Simulation summary

trigonal ZrSnS$_2$Se$_2$ (P3m1), -2% [1$\bar{1}$00] uniaxial strain
functional: DFT (LDA)
remark: doubtful: the gap is so narrow that the bands may be crossed or inverted
calculated lowest direct bandgap: 1.016 eV

CdTeMoO$_6$, atomically thin sheet, uniaxially strained in-plane by -3%, normal to a shortest lattice vector
functional: DFT-r2SCAN
CBM depth below vacuum: 4.80 eV

HfSnTi2O8 (P2)
functional: DFT-r2SCAN
remark: doubtful
harmonic mean of the directional hole effective masses: 2.586 mₑ

hexagonal TaP (P$\bar{6}$m2), biaxially strained by +1.2% in the (0001) plane
functional: DFT-PBE
lowest q = 0 optical phonon frequency ν$_{opt}$ (minus sign if imaginary): 326.0 cm^-1

rhombohedral Ag$_2$Nb$_2$O$_3$Se$_3$ (R3), in the Na$_2$Nb$_2$O$_3$Se$_3$ lattice
functional: DFT-PBE
⟨d$_{NN}$⟩: 2.245 Å
first-shell ⟨d⟩ at the Ag site: 2.886 Å

tetragonal Mg$_2$CdSbCl$_3$ (P4/mmm)
functional: DFT-PBE
calculated density: 3.637 g/cm3
⟨d$_{NN}$⟩: 2.760 Å
a-axis lattice constant: 5.687 Å
cell parameter along the c axis: 5.492 Å
average nearest-neighbor distance at the 6-coordinate Sb site: 2.811 Å

HfTi3O8 (C222), +4.5% biaxial strain in the (010) plane
functional: PBE0
calculated VBM–CBM gap: 4.14 eV

Ge$_2$TeSe, atomically thin sheet, uniaxial strain of +2% parallel to the shortest primitive vector
functional: WC
calculated VBM–CBM gap: 0.83 eV

rhombohedral ScAlO$_3$ (R$\bar{3}$c), P = 5 GPa
functional: DFT-r2SCAN
harmonic mean of the directional hole effective masses: 0.932 mₑ

hexagonal BaTiO3 (P63/mmc), -2% uniaxial strain along [1-100]
functional: DFT-PBE
calculated lowest direct bandgap: 1.873 eV
experiment: unstrained BaTiO3 (P4mm): smallest direct gap 3.05 eV (298 K, optical absorption)

orthorhombic TiVN$_2$ (Pmm2), biaxially strained by +1% in the (010) plane
functional: DFT (LDA)
volume: 8.9 Å³/atom

Ti2Cr2AlN3 (P63mc)
functional: MACE-MPA-0 (machine-learned potential)
volume: 10.4 Å³/atom

monoclinic Cs$_2$LiGaH$_4$F$_2$ (C2/m), +2% [001] uniaxial strain
functional: DFT (LDA)
total energy per atom referenced to zero strain: 1.263 meV atom⁻¹
applied uniaxial stress (σ > 0 for tension): 1.341 GPa

rutile TiO$_2$, biaxially strained by +2.4% in the (001) plane
functional: SevenNet-0 (machine-learned potential)
total energy per atom referenced to zero strain: 11.17 meV atom⁻¹
average of the two in-plane principal stresses (tension taken as positive): 6.692 GPa

tetragonal ScInAl$_2$N$_4$ (I$\bar{4}$), biaxially strained by -2% in the (001) plane
functional: DFT-PBEsol
perpendicular strain ε$_⊥$ along the (001) normal: 2.702 %

t-Te, P = 4.5 GPa
functional: DFT (LDA)
remark: without LO-TO splitting
highest phonon wavenumber at q = 0 (without LO–TO splitting): 129 cm^-1
experiment: Te (trigonal, P3121) at ambient pressure: highest zone-centre phonon 140 cm⁻¹ (300 K, Raman scattering)

tetragonal LiSb (P4/mmm)
functional: DFT-r2SCAN
volume: 21.7 Å³/atom

Sr3Si2P4 (C2/c)
functional: DFT-PBEsol
volume: 24.4 Å³/atom

Ge2Bi2Te5 (Cm), +1.5% uniaxial strain along [100]
functional: DFT-PBEsol
calculated lowest direct bandgap: 0.353 eV

4H-ZnS, initially P63mc, polymorph 1
functional: DFT-PBEsol
calculated VBM–CBM gap: 2.12 eV
experiment: band gap 3.85 eV (4H)

monoclinic Si$_4$GeSn$_3$ (Cm), biaxially strained by +1.2% in the (001) plane
functional: DFT (LDA)
electronic density of states near the Fermi level (within about 0.2 eV): 0.042 states/eV per atom

rhombohedral TaSiGeC (R3m)
functional: PET-OMAD-S (machine-learned potential)
volume: 16.6 Å³/atom

zinc-blende BP, biaxially strained by -1.5% in the (111) plane
functional: DFT-r2SCAN
volume: 11.4 Å³/atom
experiment: unstrained BP (F-43m): volume 11.77 Å³/atom (diffraction)

CoHgPb4 (I422)
functional: SevenNet-0 (machine-learned potential)
incompressibility: 49 GPa

orthorhombic TiSi (Cmmm), relaxed from Cmmm
functional: DFT (LDA)
electronic density of states near the Fermi level (within about 0.2 eV): 0.551 states/eV per atom
relative energy E$_{rel}$ (reference: Pnma structure): 228.8 meV atom⁻¹

InAlPSb (Pmm2)
functional: GW (G0W0 from PBE)
calculated lowest direct bandgap: 0.698 eV

orthorhombic WNbGe$_2$Si$_2$ (Amm2)
functional: DFT-PBE
calculated density: 8.785 g/cm3
⟨d$_{NN}$⟩: 2.684 Å
a-axis lattice constant: 9.384 Å
unit-cell parameter b: 4.692 Å
cell parameter along the c axis: 8.212 Å
average nearest-neighbor distance at the 10-coordinate Nb site: 2.716 Å

GeSi7 (R3)
functional: r2SCAN+rVV10
remark: doubtful: it includes the strain energy of another functional's geometry
E$_{form}$: 0.18 eV atom⁻¹

cubic SrF$_2$, biaxially strained by +1% in the (110) plane
functional: DFT-PBEsol
ε$_s$: 7.6
experiment: unstrained SrF2 (Fm-3m): static permittivity 6.465 (300 K, capacitance at 1 kHz)

PdNb$_2$S$_6$, atomically thin sheet, biaxially strained in plane by -2%
functional: MACE-MPA-0 (machine-learned potential)
total energy per atom referenced to zero strain: 10.52 meV atom⁻¹
mean normal membrane stress (tension positive): -2.533 N/m

rhombohedral ScBi$_2$GaO$_6$ (R3), -1.5% [0001] uniaxial strain, lateral dimensions fixed
functional: DFT-PBE
calculated VBM–CBM gap: 2.88 eV

hexagonal PdNi (P$\bar{6}$m2), biaxially strained by +2.25% in the (10$\bar{1}$0) plane
functional: SevenNet-l3i5 (machine-learned potential)
total energy per atom referenced to zero strain: 10.08 meV atom⁻¹
average of the two in-plane principal stresses (tension taken as positive): 5.222 GPa